{"formula": "ScInN2", "sg": "P4/mmm", "case": "-2% biaxial strain in the (001) plane", "xc": "GGA-PBEsol", "remark": "doubtful", "low-frequency dielectric constant": 63.4}
{"formula": "rosiaite (lead metaantimonate)", "xc": "HSE06@PBE", "calculated energy band gap [eV]": 3.06, "measured": "band gap 3.54 eV (powder, UV-vis diffuse reflectance)"}
{"formula": "B2 MgAg", "sg": "Pm-3m, no. 221", "case": "+0.8% biaxial strain parallel to (110)", "xc": "GGA-PBE", "remark": "doubtful", "strain energy [meV/atom]": 0.934}
{"formula": "GaB2P3", "sg": "P3m1, no. 156", "xc": "PET-MAD-S 1.6 (machine-learned potential)", "remark": "without LO-TO splitting", "top zone-centre optical mode [cm⁻¹]": 758}
{"formula": "PbGaSnH", "sg": "P3m1, no. 156", "xc": "MACE-MPA-0 (machine-learned potential)", "formation energy [eV atom⁻¹]": 0.14}
{"formula": "beta-lithium antimonide", "case": "+0.8% uniaxial strain parallel to [110]", "xc": "PET-OMat-S+D3(BJ) (machine-learned potential)", "strain energy [meV/atom]": 0.240, "uniaxial stress σ (positive in tension) [GPa]": 0.564}
{"formula": "aluminum arsenide (AlAs)", "xc": "LDA", "CBM effective mass [m_0]": 0.41, "measured": "electron mass 0.34 m_e (300 K, density-of-states, per valley)"}
{"formula": "zinc-blende ZnO", "xc": "GW (G₀W₀@PBE)", "calculated energy band gap [eV]": 1.80, "measured": "band gap 3.27 eV (zinc blende)"}
{"formula": "Re3Os", "sg": "Pm-3n, no. 223", "xc": "r²SCAN", "softest optical mode frequency at q = 0 (negative if unstable) [cm⁻¹]": 61.21}
{"formula": "rhombohedral aluminum carbide", "sg": "R-3m, no. 166", "case": "pressure: 16 GPa", "xc": "PBEsol on HSE06 bands+SOC", "isotropic average of the electron mobility at T = 300 K [cm2/V·s]": 315.8, "mobility of electrons within the basal plane at T = 300 K [cm2/V·s]": 386.8, "300 K electron mobility along the crystallographic c-axis [cm2/V·s]": 173.8, "directionally averaged hole mobility at 300 K [cm2/V·s]": 20.91, "mobility of holes parallel to the basal plane at T = 300 K [cm2/V·s]": 26.46, "μh along c at 300 K [cm2/V·s]": 9.812}
{"formula": "rock-salt InN", "sg": "Fm-3m", "xc": "GGA-PBEsol", "formation energy [eV atom⁻¹]": 0.17, "measured": "InN (P63mc): formation enthalpy -4.8 kcal/mol, or -0.104 eV/atom (298 K)"}
{"formula": "B2AsSb", "sg": "R3m", "xc": "HSE06@PBE", "calculated energy band gap [eV]": 1.24}
{"formula": "hexagonal ReB2", "sg": "P63/mmc", "case": "+0.5% uniaxial strain along [0001]", "xc": "GGA-PBEsol", "phonon-limited basal-plane resistivity at 300 K [μΩ·cm]": 12.30, "e-ph resistivity at 300 K (I ∥ c) [μΩ·cm]": 2.895, "electron-phonon mass enhancement parameter λ": 0.223, "electron mean free path at 300 K [nm]": 17.74}
{"formula": "NaNCO", "sg": "R3m, no. 160", "xc": "PET-OMat-S (machine-learned potential)", "cell volume per atom [Å³ per atom]": 14.8, "measured": "volume 13.93 Å³/atom (diffraction)"}
{"formula": "NbWMo2", "sg": "Fm-3m, no. 225", "xc": "GGA-PBEsol", "compression modulus [GPa]": 268}
{"formula": "PbZnS2", "sg": "P-4m2, no. 115", "xc": "GW (G₀W₀@PBE)", "calculated energy band gap [eV]": 1.24}
{"formula": "PdCd", "sg": "P4/mmm", "xc": "r²SCAN", "electronic DOS in a window of about ±0.2 eV centered on the Fermi energy [states/eV per atom]": 0.242, "avg. Fermi velocity vF [10⁵ m/s]": 11.38, "G_VRH [GPa]": 41.78, "Hill-averaged Young's modulus [GPa]": 113.2, "C11 [GPa]": 175.6, "C12 [GPa]": 89.75}
{"formula": "MgPbSe2", "sg": "R-3m, no. 166", "xc": "GGA-PBEsol", "calculated lowest direct bandgap [eV]": 0.822}
{"formula": "zinc selenide (ZnSe)", "case": "+3% equibiaxial strain in (110), other strain components zero", "xc": "HSE03", "calculated lowest direct bandgap [eV]": 1.940, "measured": "unstrained ZnSe (F-43m): band gap 2.58 eV (298 K)"}
{"formula": "cubic perovskite cesium cadmium fluoride", "sg": "Pm-3m, no. 221", "case": "+1% biaxial strain parallel to (001)", "xc": "LDA", "CBM effective mass [m_0]": 0.39}
{"formula": "GeSi3", "sg": "P3m1", "xc": "GFN1-xTB (tight binding)", "calculated lowest direct bandgap [eV]": 0.730}
{"formula": "copper indium oxide (CuInO2)", "sg": "I-42d, no. 122", "xc": "PET-OMAD-S (machine-learned potential)", "cell volume per atom [Å³ per atom]": 13.6, "measured": "CuInO2 (R-3m): volume 13.60 Å³/atom (diffraction)"}
{"formula": "gallium phosphide (GaP)", "xc": "PBE+D3(BJ)", "cell volume per atom [Å³ per atom]": 20.7, "measured": "volume 20.24 Å³/atom (diffraction)"}
{"formula": "MgCdZnTe3", "sg": "P3m1, no. 156", "xc": "LDA", "reciprocal of the direction-averaged inverse hole effective mass [m_0]": 0.226}